Y3PdAl3Si2 (P-62m); HSEsol; computed Eg 0.00 eV
Cs2LiAuF6 (I4/mmm), +4.5% shear strain between [110] and [001]; rev-vdW-DF2; computed minimum direct band gap 1.972 eV
Li2PtO2 (Immm), on the lattice of Li2NiO2; rev-vdW-DF2; computed Eg 1.34 eV
AlYSn2 (I4/mmm); r2SCAN (remark: without LO-TO splitting); ω_max(Γ) 225 cm⁻¹
CsSnH (Ama2); BEEF-vdW; formation energy from the elements -0.21 eV per atom
LaPtGe2Al (I4mm); HSE06; atomic volume 20.1 Å3/atom
Mn5Sn (Cmmm); LDA; magnetic moment per atom 0.54 Bohr magnetons per atom
CoCu (P63/mmc); LDA; D(E) averaged from about 0.4 eV below to about 0.4 eV above EF 1.130 states/eV per atom; near-EF spin polarization -60.18 %; largest local magnetic moment (spin contribution) 1.406 μ_B
Ca2LaLu (P4mm); PBEsol; computed Eg 0.00 eV
In3GaSeS3 (Pm); HSE06; computed Eg 2.53 eV
Ga2SeS (C2/m); r²SCAN+D3(BJ); atomic volume 23.2 Å3/atom
ZnCdAl4O8 (C2/m); HISS; isotropic shear modulus μ (Hill approximation) 107.5 GPa; E_Hill 277.3 GPa; frequency of the highest optical mode at Γ in the computed cell 773.1 cm⁻¹; polycrystalline Poisson's ratio ν (Hill average) 0.290; longitudinal sound velocity vl (polycrystalline) 8.551 km s⁻¹; S-wave velocity of the polycrystalline material 4.649 km s⁻¹
α′-Ag3In (Pm-3m), +1% uniaxial strain along [111]; r2SCAN (remark: doubtful: the k-mesh, or the interpolation on it, may be too coarse); unit-cell parameter a 4.191 angstrom; ρ 9.895 g/cm^3; average nearest-neighbor distance 2.949 angstrom; minimum first-shell coordination distance d_min of Ag 2.949 angstrom; maximum first-shell bond length around silver 2.977 angstrom; average transverse strain -0.427 % [measured: unstrained Ag3In (Pm-3m): a = 4.144 Å (diffraction)]
AgSn2 (P6_3/mmc); LDA; D(E) averaged from about 0.2 eV below to about 0.2 eV above EF 0.401 states/eV per atom
TiCu3 (Fm-3m); HSE12s; D(E) averaged from about 0.2 eV below to about 0.2 eV above EF 0.771 states/eV per atom; avg. Fermi velocity vF 3.693 10⁵ m/s; isotropic shear modulus μ (Hill approximation) 30.78 GPa; E_Hill 85.73 GPa; C11 208.7 GPa; C12 61.16 GPa
SrCaNi2Zn (Imm2), on the lattice of SrCaPd2Zn; HSE06; min. optical phonon freq. at Γ (imag. as negative) 83.97 cm⁻¹
K2SeS (P63mc), +4.5% biaxial strain in the (0001) plane, other dimensions held; PBEsol (remark: doubtful); direction-averaged optical dielectric constant 3.716; mean long-wavelength refractive index 1.928
Mo2TaW2N5 (P3m1); MACE-MPA-0 (machine-learned potential); isotropic shear modulus μ (Hill approximation) 174.5 GPa; E_Hill 459.2 GPa; C11 635.6 GPa; C12 307.0 GPa; C13 263.8 GPa; C33 811.2 GPa
HfZr3F8 (R3m); SevenNet-0+D3(BJ) (machine-learned potential); isotropic shear modulus μ (Hill approximation) 29.92 GPa; E_Hill 80.17 GPa; C11 204.4 GPa; C12 132.7 GPa; C13 50.30 GPa; C33 63.57 GPa
Co4GaAl2Sn (Pmmm); AM05; computed Eg 0.00 eV
AuGeAs2 (C2/m); MVS; D(E) averaged from about 0.2 eV below to about 0.2 eV above EF 0.289 states/eV per atom; avg. Fermi velocity vF 9.409 10⁵ m/s
Mg4SSe2Te (R3m); HISS+SOC; effective mass of electrons 0.23 m0
RuAlCl6 (R-3m), +2% uniaxial strain along [0001]; optPBE-vdW (remark: not the ground state); frequency of the highest optical mode at Γ in the computed cell 374.1 cm⁻¹; largest local magnetic moment (spin contribution) 0.778 μ_B; strain energy Es 2.110 meV per atom; uniaxial normal stress (compression negative) 1.279 GPa
Hf3TiP4 (P3m1); SevenNet-l3i5 (machine-learned potential); atomic volume 17.5 Å3/atom